Calculated properties

| Crystal | Symmetry | Case | Method | Mean atomic volume [A^3/atom] | lab value |
|---|---|---|---|---|---|
| chalcopyrite CdGeP2 | I-42d | +0.75% uniaxial strain along [100] | r²SCAN | 22.5 | unstrained CdGeP2 (I-42d): volume = 22.15 Å³/atom (diffraction) |
| hcp Ta | - | - | PBEsol | 18.1 | Ta (P-421m): volume = 18.44 Å³/atom (295 K, diffraction) |
| Li2BiAsF12 | P-1 | - | PBEsol | 12.7 | - |
| Cs2NaYCl6 | Fm-3m | at 0.5 GPa | PET-OMAD-S (machine-learned potential) | 29.6 | Cs2NaYCl6 (Fm-3m) at ambient pressure: volume = 30.97 Å³/atom (diffraction) |
| PbHfS3 | Pnma, #62 | -0.5% [010] uniaxial strain | PBEsol | 22.7 | unstrained PbHfS3 (Pnma): volume = 23.40 Å³/atom (diffraction) |
| MgCuSbBr | P4/mmm | - | PBE | 23.4 | - |
| K3P | P6_3/mmc, #194 | - | revPBE | 37.7 | - |
| FeNi | Pm-3m, #221 | - | PBEsol | 11.0 | FeNi (P4/mmm): volume = 11.49 Å³/atom (diffraction) |
| WMoSe4 | P-6m2, #187 | +1.6% equibiaxial strain in (0001) | PBE+D3(BJ) | 20.3 | - |
| NiAuIn2 | P2/m, #10 | +1.5% equibiaxial strain in (100) | PBEsol | 19.6 | - |
| SrLaAlO4 | I4mm, #107 | - | PBE | 13.0 | - |
| kesterite-type Cu2ZnGeSe4 | - | -2.25% equibiaxial strain in (001) | PET-OMat-S+D3(BJ) (machine-learned potential) | 21.2 | unstrained Cu2ZnGeSe4 (I-42m): volume = 21.73 Å³/atom (diffraction) |
| CdIn | P-6m2, #187 | - | CHGNet 0.3.0 (machine-learned potential) | 25.3 | - |
| PdGe2 | I4/mcm, #140 | - | SevenNet-0 (machine-learned potential) | 17.3 | - |
| Lu2ScInN4 | I-4m2, #119 | -1.5% equibiaxial strain in (110) | PBEsol | 12.2 | - |
| CaLaAlO4 | I4mm, #107 | +3% equibiaxial strain in (110) | PBE | 12.8 | - |
| LiGaSe2 | Pmn2_1, #31 | - | PET-OMat-S+D3(BJ) (machine-learned potential) | 22.9 | LiGaSe2 (Pna21): volume = 22.98 Å³/atom (diffraction) |
| HfMo3N4 | P-3m1, #164 | -1.5% equibiaxial strain in (0001) | r²SCAN | 10.2 | - |
| Si7C | P-43m | -3% biaxial strain in the (001) plane | GFN1-xTB (tight binding) | 18.3 | - |
| InGaAs2 | P3m1 | -2% biaxial strain in the (10-10) plane | PET-OMat-S (machine-learned potential) | 26.1 | - |
| LaScO3 | P3m1, #156 | - | PW91 | 14.1 | LaScO3 (Pnma): volume = 13.31 Å³/atom (diffraction) |
| Rb4ZrSe4 | P-43m | -2% biaxial strain in the (110) plane | PBEsol | 36.1 | - |
| NiAs-type TiS | - | +1.5% [11-20] uniaxial strain | vdW-DF-C09 | 14.6 | unstrained TiS (P63/mmc): volume = 15.18 Å³/atom (diffraction) |
| PI3 | R-3, #148 | - | PBE+D3 | 40.1 | - |